Simulation summary

According to LAK, KAg4In6 (P-6m2, no. 187) has a density of states within about 0.4 eV of the Fermi level of 0.309 states/eV per atom. At the DFT-r2SCAN level, Ni4Mn3Al (Im-3m, no. 229) shows a volume of 12.3 Å³ per atom. According to DFT-PBEsol, Co8Si3Ge (Pm, no. 6) (spins ferromagnetic) has a density of states within about 0.4 eV of the Fermi level of 1.021 states/eV per atom, a spin polarisation near the Fermi level of -13.02 % and a largest spin moment on one atom of 0.489 μB. According to DFT-PBE, ScInN2 (R-3m, no. 166) (at 2 GPa) has a static dielectric constant of 46.5. According to MACE-MPA-0+D3(BJ) (machine-learned potential), InAl7N8 (P3m1, no. 156) has a volume of 11.0 Å³ per atom. Measurements on unstrained ScAl2 (C15 (Cu2Mg type), Fd-3m) find a band gap of 0 eV (a metal, no gap). At the DFT-PBEsol level, C15 ScAl2 (Fd-3m, no. 227) (-1.5% uniaxial strain along [111]) shows a calculated band gap of 0.00 eV. At the DFT-HSE06 level, LaPbAlTiO6 (P42/mmc, no. 131) (-3% biaxial strain in the (001) plane, other dimensions held) shows a calculated band gap of 3.24 eV. At the DFT-PBE level, TaWCN (Cm, no. 8) shows a density of states within about 0.2 eV of the Fermi level of 0.095 states/eV per atom. At the DFT-PBE level, Pt2Mo-type VNi2 (Immm) (remark: doubtful: it includes the strain energy of another functional's geometry) shows a formation energy of -0.23 eV per atom. According to DFT-r2SCAN, ScInO3 (P63/mmc) has a calculated smallest direct gap of 2.982 eV. According to DFT-r2SCAN, SnGe2Si5 (P3m1) (at 4 GPa) has a lattice constant a of 3.904 Å, a lattice constant c of 12.93 Å, a density of 3.935 g/cm³, a mean distance to the nearest neighbour of 2.373 Å, a shortest distance from Si to its first shell of neighbours of 2.325 Å and a longest distance from Si to its first shell of neighbours of 2.558 Å. According to RPBE, RbFe2O6 (Fd-3m) (on the lattice of RbOs2O6) has a density of states within about 0.4 eV of the Fermi level of 0.408 states/eV per atom, a spin polarisation near the Fermi level of -68.96 % and a largest spin moment on one atom of 2.238 μB. In the lab, Ni2In3 (P-3m1) shows a volume of 17.65 Å³/atom (diffraction). At the DFT-PBEsol level, Ni2In3 (P-3m1, no. 164) shows a volume of 17.3 Å³ per atom. At the DFT-PBE level, Ag (R-3m) (remark: doubtful) shows a mean Fermi velocity of 12.99 10⁵ m/s. According to DFT-PBEsol, ScInSi2O7 (C2, no. 5) (+2% biaxial strain in the (010) plane, other dimensions held) has a mean electron effective mass of 0.51 electron masses. According to PW91, Pd6GeSi2 (P-6, no. 174) (at 9 GPa) has a volume of 14.1 Å³ per atom. Experimentally, unstrained Ni3Fe (Pm-3m) has a saturation moment per atom of 1.183 μB (magnetic induction). According to LAK, Ni3Fe (R-3m, no. 166) (+2% biaxial strain in the (0001) plane) has a net magnetic moment of 1.27 μB per atom. At the PBE+D3(BJ) level, SnZnO2 (P4mm, no. 99) (remark: doubtful) shows a hole mass (harmonic mean over directions) of 1.098 m_e. At the DFT-PBE level, B2 RuAl (Pm-3m) (-0.8% uniaxial strain along [001]) shows a lowest optical phonon at the zone centre (negative if imaginary) of 308.5 cm⁻¹. At the RPBE level, TaNbWC3 (P-62c) (remark: doubtful: it includes the strain energy of another functional's geometry) shows an energy relative to the P-6 order of 6.155 meV/atom. According to rVV10, MnFe2Ga (I4/mmm) has a density of states within about 0.4 eV of the Fermi level of 0.805 states/eV per atom and a largest spin moment on one atom of 2.173 μB. At the DFT-r2SCAN level, CuPt-ordered InGaSb2 shows a volume of 32.1 Å³ per atom. At the DFT-PBEsol level, Al5PAs4 (I-4) (-3% biaxial strain in the (001) plane) (remark: without LO-TO splitting) shows a highest zone-center phonon frequency of 427 cm⁻¹. According to DFT-r2SCAN, an ultrathin sheet of TiBr2 (+1.2% uniaxial strain along a shortest lattice vector) (remark: doubtful: the gap is so narrow that the bands may be inverted) has a mean electron effective mass of 1.45 electron masses.